First-principles data

Compound; Space group; System; Functional; Remark; Result; lab value
FeMoP; No. 62; -; DFT (PBEsol); -; "unit-cell edge length a 5.846 Å; b-axis length 3.649 Å; c 6.671 Å; crystallographic density D_x 8.530 g/cm^3; mean nearest-neighbour distance 2.278 Å; minimum interatomic distance 2.208 Å"; -
AgCoSiGe; No. 26; -; DFT (PBEsol); doubtful: the cell and its end members may not have kept one structure; enthalpy of mixing ΔH_mix from the Pmc21 end members CoAgSi₂ and CoAgGe₂ -7.396 meV atom⁻¹; -
P-AuBr; -; two-dimensional structure, 2L; hybrid DFT (HSE06); -; computed energy gap 2.67 eV; -
Si₃CGe₂(100) slab; No. 119; 3.6 Å thick layer; DFT (PBE); -; E_vac − E_VBM 4.45 eV; -
HfTa2Ge2Si4; C222; -; PET-OMat-S (machine-learned potential); without LO-TO splitting; maximum zone-center phonon frequency (no LO-TO splitting) 381 1/cm; -
LuZrAu4; C2/m; (100) surface, 17.8 Å film; DFT (PBE); doubtful; DOS at E_F 0.539 states/eV per atom; -
Sb₄SSe₂Te₃; -; Bi_Se (6-fold site) in a sheet, 1 of 4 replaced; DFT-LDA; doubtful; workfunction 5.35 eV; -
PdPtTe₂S₂; No. 6; Br_S (next to 2 Pd and 1 Pt), 1 of 8 replaced; rev-vdW-DF2; -; substitution energy E_sub 0.18 eV; -
C15 Zn₂Hf; -; neutral V_Hf, 24-atom host supercell, Zn-rich regime; rev-vdW-DF2; doubtful: it includes the strain energy of another functional's geometry; energy of formation 0.95 eV; -
Cd3ZnS2Te2; Cmm2; -; PET-MAD-S 1.6 (machine-learned potential); -; Debye temperature (elastic) 199.8 K; -
zinc-blende GaP; F-43m; (110) surface, 9.6 Å film; HSE06@PBE; -; E_vac − E_VBM 5.75 eV; ionisation energy 6.01 eV ((110) face)
monoclinic AlGaO₃(100) slab; -; 5.8 Å thick layer; DFT (PBE); doubtful: it includes the strain energy of another functional's geometry; surface formation energy 0.60 J m-2; -
NbTiN₂; No. 141; S_N, dopant: S, 12.5%; optB86b-vdW; -; density of states within about 0.4 eV of the Fermi energy 0.450 states/eV per atom; -
B₂NP(112̄0) slab; No. 160; 5.8 Å thick layer; vdW-DF-cx; -; E_vac − E_VBM 5.40 eV; -
VPBr; No. 186; two-dimensional structure, 3L; PBE+D3(BJ); -; cleavage energy E_cl 0.71 J m-2; -
Cu2Sb-type MnAlGe; P4/nmm; -; DFT (PBEsol); -; "unit-cell edge length a 3.847 Å; c 5.833 Å; crystallographic density D_x 5.944 g/cm^3; mean nearest-neighbour distance 2.507 Å; minimum interatomic distance 2.503 Å"; a = 3.914, c = 5.933 Å (Cu2Sb type), density 5.65 g/cm³ (tetragonal)
AgLiH₃; No. 161; -; DFT (PBE); -; E_form 0.07 eV atom⁻¹; -
RuTiTe(110) slab; No. 216; 8.6 Å thick layer; DFT (PBEsol); -; E_vac − E_VBM 4.10 eV; -
ZnCdMg₂O₄(112̄0) slab; No. 156; 6.7 Å thick layer; SCAN; -; E_vac − E_VBM 5.96 eV; -
AlInSc₂O₆; No. 146; Si_Al, 1 of 4 replaced; r2SCAN+rVV10; doubtful; "net spin magnetic moment per cell 0.407 μB; maximum site-projected spin moment 0.013 μB"; -
TiCuAl; P3m1; (11-20) surface, 5.6 Å film; DFT (PBE); -; workfunction 3.73 eV; -
Cd5ZnSeTe5; P3m1; Sb substituting for Te (site 4 of 5), 1 in 15; HSEsol; -; computed energy gap between occupied and unoccupied states 0.000 eV; -
AlN; F-43m; O substituting for N, 1 in 27; DFT (PBEsol); doubtful; "net spin magnetic moment per cell 0.330 μB; maximum site-projected spin moment 0.001 μB"; -
α-Sc(101̄0) slab; -; 11.5 Å thick layer; DFT (PBE); -; density of states within about 0.2 eV of the Fermi energy 1.986 states/eV per atom; -